DFT results

[PBEsol] NaTl-type AlLi, at 10 GPa: density of states within about 0.2 eV of the Fermi level = 0.161 states/eV per atom, mean Fermi velocity = 5.242 10⁵ m/s, resistivity times mean free path, ρλ (mean over directions) = 32.29 10⁻¹⁶ Ω m²
[rev-vdW-DF2] TiTa2C3 (P-3m1): density of states within about 0.2 eV of the Fermi level = 0.304 states/eV per atom
[r2SCAN] body-centered cubic V, at 4 GPa: density of states within about 0.2 eV of the Fermi level = 1.627 states/eV per atom, mean Fermi velocity = 4.233 10⁵ m/s, Drude plasma energy (mean over directions) = 8.374 eV, resistivity times mean free path, ρλ (mean over directions) = 3.469 10⁻¹⁶ Ω m² [lab value: V (Im-3m) at ambient pressure: plasma energy = 4.9 eV (295 K, Drude fit)]
[PBEsol] NaAu2 (Fd-3m): density of states within about 0.2 eV of the Fermi level = 0.228 states/eV per atom, Drude plasma energy (mean over directions) = 5.628 eV, resistivity times mean free path, ρλ (mean over directions) = 15.48 10⁻¹⁶ Ω m²
[r2SCAN] L12 Zn3Nb: density of states within about 0.2 eV of the Fermi level = 0.331 states/eV per atom, mean Fermi velocity = 5.684 10⁵ m/s
[PBEsol] Ir2Sr (Fd-3m), -3% (001) biaxial strain: density of states within about 0.2 eV of the Fermi level = 0.988 states/eV per atom, Drude plasma energy (mean over directions) = 3.580 eV, Drude plasma energy (in the basal plane) = 3.754 eV, Drude plasma energy (along c) = 3.204 eV, resistivity times mean free path, ρλ (mean over directions) = 15.33 10⁻¹⁶ Ω m², resistivity times mean free path, ρλ (in the basal plane) = 13.30 10⁻¹⁶ Ω m²
[r2SCAN] NbTaN (P4/nmm): density of states within about 0.2 eV of the Fermi level = 0.531 states/eV per atom, shear modulus (Hill average) = 114.4 GPa, Young's modulus (Hill average) = 300.7 GPa, elastic constant C11 = 459.6 GPa, elastic constant C12 = 170.7 GPa, elastic constant C13 = 191.5 GPa
[AM05] B1 YS: density of states within about 0.2 eV of the Fermi level = 0.430 states/eV per atom, mean Fermi velocity = 9.205 10⁵ m/s
[SCAN] ZnCu2O3 (P-3m1): density of states within about 0.2 eV of the Fermi level = 0.698 states/eV per atom
[LDA] Al2RhTi (P3m1): density of states within about 0.2 eV of the Fermi level = 0.939 states/eV per atom, mean Fermi velocity = 2.134 10⁵ m/s, Drude plasma energy (mean over directions) = 3.777 eV, Drude plasma energy (in the basal plane) = 4.023 eV, Drude plasma energy (along c) = 3.230 eV, resistivity times mean free path, ρλ (mean over directions) = 9.822 10⁻¹⁶ Ω m²
[PBE] TaMo2 (I4/mmm), on the lattice of TaNi2: density of states within about 0.2 eV of the Fermi level = 0.606 states/eV per atom, mean Fermi velocity = 7.173 10⁵ m/s
[vdW-DF-cx] Nb, at 6 GPa: density of states within about 0.2 eV of the Fermi level = 1.493 states/eV per atom, mean Fermi velocity = 5.748 10⁵ m/s